Simulation summary

Pt5Al6 [Immm] by DFT (PBEsol) (remark: doubtful: the average over energy may be far from the value at the Fermi level itself, and can even change the other way) → D(E) averaged from about 0.4 eV below to about 0.4 eV above E_F 0.312 states/eV per atom
CrO [P42/mmc] by DFT (PBEsol) → largest local magnetic moment (spin contribution) 3.019 Bohr magnetons, MCA energy (positive for easy-axis anisotropy) -0.087 meV/atom, MAE density (easy axis if positive) -1.284 MJ/m³, atomic orbital magnetic moment (most magnetic element) -0.014 Bohr magnetons
Cs2TcF6 [P-3m1], shear strain of +1.5% between the [1-100] and [0001] directions by r²SCAN-L (remark: doubtful: the average over energy may be far from the value at the Fermi level itself, and can even change the other way) → D(E) averaged from about 0.2 eV below to about 0.2 eV above E_F 1.829 states/eV per atom
MgCdZnHgTe4 [Pmm2] by DD-RSH-CAM → theoretical minimum direct band gap 1.633 eV
Fe2CrCSn [P4/mmm], -2% biaxial strain in the (001) plane by r²SCAN+SOC → D(E) averaged from about 0.2 eV below to about 0.2 eV above E_F 0.636 states/eV per atom, largest local magnetic moment (spin contribution) 1.666 Bohr magnetons, maximum absolute local orbital moment 0.026 Bohr magnetons
Co2Ge3Si [Aem2] by PET-OMat-S (machine-learned potential) → polycrystalline shear modulus in the Voigt-Reuss-Hill approximation 60.98 GPa, polycrystalline Young's modulus (Hill) 158.6 GPa, Poisson's ratio (Hill) 0.300, v_L (polycrystal) 5.482 km s⁻¹, transverse sound velocity v_t of the polycrystalline aggregate 2.928 km s⁻¹, Debye temperature Θ_D from the average sound velocity 402.5 K
NaBeAs [P6_3/mmc], +1% (10-10) biaxial strain by PET-OMAD-S (machine-learned potential) → mean atomic volume 18.9 Å3/atom; vs experiment: unstrained NaBeAs (P63/mmc): volume = 18.85 Å³/atom (diffraction)
C2N2S3 [Pnma], at p = 4 GPa by optPBE-vdW → direction-averaged hole mass m_h (harmonic mean) 1.937 m₀
PbPdSe2O6 [C2/c] by SevenNet-l3i5 (machine-learned potential) (remark: without LO-TO splitting) → highest Γ-point phonon frequency 786 cm^-1
In2AlAs3 [Cmcm] by r2SCAN meta-GGA → D(E) averaged from about 0.4 eV below to about 0.4 eV above E_F 0.436 states/eV per atom
Ta2CrMo [P4/mmm] by DFT (PBEsol) (remark: without LO-TO splitting) → highest Γ-point phonon frequency 256 cm^-1
Ta2NbWSe8 [Pmm2] by r²SCAN-L (remark: doubtful: it includes the strain energy of another functional's geometry) → E_form -0.81 eV atom⁻¹
HfPtSSe3 [Pm] by r²SCAN+D3(BJ) → direction-averaged hole mass m_h (harmonic mean) 0.554 m₀, polycrystalline shear modulus in the Voigt-Reuss-Hill approximation 23.38 GPa, polycrystalline Young's modulus (Hill) 58.38 GPa, Poisson's ratio (Hill) 0.249
TaMo3O8 [R-3] by HSE06 hybrid DFT → magnetization M 0.58 Bohr magnetons per atom
tetragonal spinel ZnV2O4, at p = 4 GPa by PBEsol+DMFT → largest screened d-shell local moment in the paramagnetic phase 1.842 Bohr magnetons, instantaneous d-shell moment (maximum over sites) 2.120 Bohr magnetons
AlGaS2Se [Cmc2_1], +1.6% biaxial strain parallel to (010), zero out-of-plane strain by rev-vdW-DF2 → direction-averaged hole mass m_h (harmonic mean) 0.607 m₀, strain energy 4.995 meV/atom, average in-plane normal stress (+ tensile, − compressive) 2.476 GPa
Au3Ni4In2 [C2/m], +2% biaxial strain parallel to (001), zero out-of-plane strain by HSE06 hybrid DFT → theoretical E_gap 0.00 eV
Li2RaSiSe4 [I-42m], in the Li2RaGeSe4 lattice by DFT (PBEsol) → polycrystalline shear modulus in the Voigt-Reuss-Hill approximation 17.08 GPa, polycrystalline Young's modulus (Hill) 43.78 GPa, single-crystal elastic constant C11 57.60 GPa, single-crystal elastic constant C12 27.90 GPa, single-crystal elastic constant C13 21.97 GPa
CoNi4Ag3 [Cmmm] by HSE06 hybrid DFT (remark: doubtful) → E_form 0.09 eV atom⁻¹
Ti5Mo4 [P-3m1] by HISS → mean atomic volume 16.0 Å3/atom
VS3 [P-1] by optB88-vdW → magnetization M 0.00 Bohr magnetons per atom
CsUTiTe5 [Pmma], +0.8% (001) biaxial strain by DFT (PBEsol) → mean atomic volume 32.3 Å3/atom
NaCl (table salt) by vdW-DF2 → theoretical E_gap 4.98 eV; vs experiment: optical gap = 7.9 eV (lowest absorption peak)
ScB4Sb5 [I-4] by DD-RSH-CAM → theoretical E_gap 0.98 eV
C4H4N6S5 [P21/c] by rVV10 → E_form 0.11 eV atom⁻¹
Cd2SeTe [R3m] by r2SCAN meta-GGA → theoretical minimum direct band gap 0.595 eV
Ni2GeO4 (nickel germanate) [Fd-3m], uniaxial [110] strain of +3%, laterally clamped by HSE06 hybrid DFT → average nearest-neighbor distance 1.868 Å, minimum distance from Ge to its nearest neighbors 1.785 Å, maximum first-shell Ge–neighbour separation r_max 1.791 Å
RbNa5As2 [Immm] by r²SCAN0 → mean atomic volume 31.5 Å3/atom
FeCo2PtNi4 [Pmmm] by DFT (PBEsol) → D(E) averaged from about 0.2 eV below to about 0.2 eV above E_F 1.089 states/eV per atom, near-E_F spin polarization -63.35 %, polycrystalline shear modulus in the Voigt-Reuss-Hill approximation 109.6 GPa, polycrystalline Young's modulus (Hill) 284.0 GPa, largest local magnetic moment (spin contribution) 2.696 Bohr magnetons, Poisson's ratio (Hill) 0.295
Nb3VAs4Te4 [C2], at p = 4 GPa by DFT (PBEsol) → mean atomic volume 19.3 Å3/atom
La4SnAsTe2 [P2/m] by HSE06 hybrid DFT → E_form -1.65 eV atom⁻¹
Sn2Cd2Se3Te [C2/m] by DFT (PBEsol) → mean atomic volume 25.5 Å3/atom